{"formula": "Ta3Al2C3Si2", "sg": "R3m, No. 160", "xc": "PBEsol", "energy of formation [eV/atom]": -0.34}
{"formula": "MnCoAlSi", "sg": "F-43m, No. 216", "case": "uniaxial [111] strain of +1.5%", "xc": "optB88-vdW", "volume [Å³/atom]": 11.3}
{"formula": "InGaAl2S5O", "sg": "P1, No. 1", "case": "+3% equibiaxial strain in (001)", "xc": "PBEsol", "energy relative to the unstrained cell [meV/atom]": 14.29, "mean in-plane stress, positive in tension [GPa]": 3.909}
{"formula": "Ir2CoNi5Si8", "sg": "Pm, No. 6", "case": "at 3 GPa", "xc": "PBE", "volume [Å³/atom]": 12.6}
{"formula": "Pt3Co5Si8", "sg": "Cm, No. 8", "xc": "PBEsol", "density of states within about 0.4 eV of the Fermi level [states/eV per atom]": 0.304}
{"formula": "CdZnSSe", "sg": "P3m1, No. 156", "case": "+1% equibiaxial strain in (0001)", "observed": "Cd0.5Zn0.5S0.5Se0.5 (wurtzite, P63mc): band gap 2.45 eV (film, 300 K, optical transmission)", "xc": "PBE", "calculated smallest direct gap [eV]": 0.625}
{"formula": "Al2CoCu", "sg": "P4/mmm, No. 123", "xc": "r2SCAN", "volume [Å³/atom]": 12.0}
{"formula": "LiAg2Al", "sg": "Fm-3m, No. 225", "xc": "PBEsol+SOC", "density of states within about 0.2 eV of the Fermi level [states/eV per atom]": 0.268, "mean Fermi velocity [10⁵ m/s]": 12.15}
{"formula": "CdZnSeTe", "sg": "P3m1, No. 156", "case": "+1% equibiaxial strain in (0001)", "xc": "LDA", "energy relative to the unstrained cell [meV/atom]": 1.346, "mean in-plane stress, positive in tension [GPa]": 0.883}
{"formula": "Sr (strontium)", "sg": "C2/m, No. 12", "observed": "Sr (α (fcc), Fm-3m): density 2.6 g/cm³", "xc": "PBEsol", "density [g/cm³]": 2.794, "mean distance to the nearest neighbour [Å]": 4.187, "lattice constant a [Å]": 7.251, "lattice constant b [Å]": 4.191, "lattice constant c [Å]": 10.57, "β of the conventional cell [°]": 103.4}
{"formula": "ZnZrF6", "sg": "Fm-3m", "case": "on the lattice of NiZrF6", "xc": "PBE", "bulk modulus [GPa]": 91}
{"formula": "Ta2Rh", "sg": "I4/mcm, No. 140", "xc": "BLYP", "volume [Å³/atom]": 17.8}
{"formula": "fluorite-type magnesium fluoride", "xc": "PET-MAD-S 1.6+D3(BJ) (machine-learned potential)", "energy relative to the Pa-3 structure [meV/atom]": 103.5}
{"formula": "Sn4Se3S3Te2", "case": "sheet", "xc": "LDA", "remark": "doubtful", "work function [eV]": 5.62}
{"formula": "CdZn3S4", "sg": "Cm, No. 8", "case": "at 12 GPa", "observed": "Cd0.25Zn0.75S (alloy, P63mc): band gap 3.2 eV (film, optical absorption)", "xc": "PBE", "calculated band gap [eV]": 2.12}
{"formula": "Pb5C4Ge", "sg": "R3m, No. 160", "xc": "rVV10", "energy of formation [eV/atom]": 1.26}
{"formula": "GaAlP2", "sg": "P3m1, No. 156", "case": "uniaxial [1-100] strain of +1%", "xc": "PET-OMAD-S (machine-learned potential)", "volume [Å³/atom]": 20.4}
{"formula": "MnTe (manganese(II) telluride)", "sg": "P6_3/mmc, No. 194", "case": "at 3 GPa", "observed": "MnTe (P63/mmc) at ambient pressure: volume 25.08 Å³/atom (diffraction)", "xc": "PBEsol", "volume [Å³/atom]": 20.0}
{"formula": "SnSi7", "sg": "Pmm2", "xc": "PBE", "density [g/cm³]": 2.965, "mean distance to the nearest neighbour [Å]": 2.395, "lattice constant a [Å]": 3.962, "lattice constant b [Å]": 7.935, "lattice constant c [Å]": 5.617, "mean distance from the Sn site to its 4 nearest neighbours [Å]": 2.573}
{"formula": "Al2AsSb", "sg": "P-4m2", "xc": "revPBE", "remark": "without LO-TO splitting", "top optical phonon [cm-1]": 344}
{"formula": "YScGaN3", "sg": "P3m1", "case": "on the lattice of YScInN3", "xc": "PBEsol", "mean distance to the nearest neighbour [Å]": 2.301, "mean distance from the Ga site to its 6 nearest neighbours [Å]": 2.273}
{"formula": "CsCuI3", "sg": "C222_1, No. 20", "xc": "MACE-MPA-0 (machine-learned potential)", "energy of formation [eV/atom]": -0.83}
{"formula": "KBa4P3O", "sg": "I4/mcm, No. 140", "xc": "PBE", "elastic Debye temperature [K]": 219.3}
{"formula": "Cu3Au-type FeAu3", "xc": "EAM (force field)", "remark": "not the ground state", "lowest optical phonon at the zone centre (negative if imaginary) [cm⁻¹]": 89.14}